wurtzite BP, -1.5% uniaxial deformation along [11-20] by MACE-MPA-0 (machine-learned potential) (remark: without LO-TO splitting) -> highest optical phonon frequency at Γ 514 cm^-1 [measured: unstrained BP (zinc blende, F-43m): highest zone-centre phonon 794 cm⁻¹ (300 K, Raman scattering)]
wurtzite InN (P6_3mc, no. 186), external pressure of 3 GPa by PBE+D3 (remark: without LO-TO splitting) -> highest optical phonon frequency at Γ 559 cm^-1 [measured: InN (F-43m): highest zone-centre phonon 457 cm⁻¹ (film, Raman scattering)]
B3 BeS by SCAN (remark: without LO-TO splitting) -> highest optical phonon frequency at Γ 551 cm^-1
fluorite-type PtSn2 (Fm-3m), -2.4% biaxial strain in the (001) plane by DFT-PBEsol (remark: without LO-TO splitting) -> highest optical phonon frequency at Γ 157 cm^-1
ordered Si2.5Ge0.5C2 (R3m, no. 160) by PET-OMat-S (machine-learned potential) (remark: without LO-TO splitting) -> highest optical phonon frequency at Γ 864 cm^-1
YbScSb4 (Amm2) by PET-OMat-S (machine-learned potential) (remark: without LO-TO splitting) -> highest optical phonon frequency at Γ 163 cm^-1
AlB2-type VB2, -1% (0001) biaxial strain by MACE-MPA-0 (machine-learned potential) (remark: without LO-TO splitting) -> highest optical phonon frequency at Γ 925 cm^-1
Ga4TeSe2S (P3m1), -4.5% biaxial strain in the (0001) plane, other dimensions held by PBE+D3(BJ) (remark: without LO-TO splitting) -> highest optical phonon frequency at Γ 350 cm^-1
Zn6O4SeS (P-3m1, no. 164) by SevenNet-0 (machine-learned potential) (remark: without LO-TO splitting) -> highest optical phonon frequency at Γ 431 cm^-1
NiCo2Fe (Pmm2, no. 25) by MEAM (force field) (remark: without LO-TO splitting) -> highest optical phonon frequency at Γ 293 cm^-1
1T-TiTe2 (P-3m1, no. 164) by rev-vdW-DF2 (remark: without LO-TO splitting) -> highest optical phonon frequency at Γ 266 cm^-1
BiKO3 (Pm-3m, no. 221), constrained to the KNbO3 lattice by MACE-MPA-0 (machine-learned potential) (remark: without LO-TO splitting) -> highest optical phonon frequency at Γ 741 cm^-1
ordered Sn0.5Ge0.25Si0.25 (P-4m2, no. 115), external pressure of 6 GPa by DFT (LDA) (remark: without LO-TO splitting) -> highest optical phonon frequency at Γ 380 cm^-1
Ru3ThSi2 (P6/mmm, no. 191) by PET-OMat-S (machine-learned potential) (remark: without LO-TO splitting) -> highest optical phonon frequency at Γ 426 cm^-1
Al2GaYN4 (P3m1, no. 156) by DFT-PBE (remark: without LO-TO splitting) -> highest optical phonon frequency at Γ 784 cm^-1
AgCuGeO3 (Pmm2, no. 25) by MACE-MPA-0 (machine-learned potential) (remark: without LO-TO splitting) -> highest optical phonon frequency at Γ 703 cm^-1
InLiCl4 (R-3m, no. 166), external pressure of 6 GPa by DFT-PBEsol (remark: doubtful; without LO-TO splitting) -> highest optical phonon frequency at Γ 423 cm^-1
MoW2Si6 (C222, no. 21), +1% (001) biaxial strain by PET-OMat-S (machine-learned potential) (remark: without LO-TO splitting) -> highest optical phonon frequency at Γ 414 cm^-1
Al3Cu2 (P-3m1, no. 164) by DFT-r2SCAN (remark: without LO-TO splitting) -> highest optical phonon frequency at Γ 360 cm^-1
AlGa5N6 (Cm, no. 8) by SevenNet-l3i5 (machine-learned potential) (remark: without LO-TO splitting) -> highest optical phonon frequency at Γ 695 cm^-1
Fe2BiLaO6 (R32, no. 155) by MACE-MPA-0 (machine-learned potential) (remark: without LO-TO splitting) -> highest optical phonon frequency at Γ 479 cm^-1
B1 SiC by DFT (LDA) (remark: without LO-TO splitting) -> highest optical phonon frequency at Γ 426 cm^-1 [measured: SiC (3-layer polytype, F-43m): highest zone-centre phonon 795 cm⁻¹ (Raman)]
SnO2 (P3221) by rev-vdW-DF2 (remark: without LO-TO splitting) -> highest optical phonon frequency at Γ 688 cm^-1 [measured: SnO2 (rutile (cassiterite), P42/mnm): highest zone-centre phonon 773 cm⁻¹ (Raman)]
Hf2As2S (P-3m1, no. 164) by DFT-PBEsol (remark: without LO-TO splitting) -> highest optical phonon frequency at Γ 290 cm^-1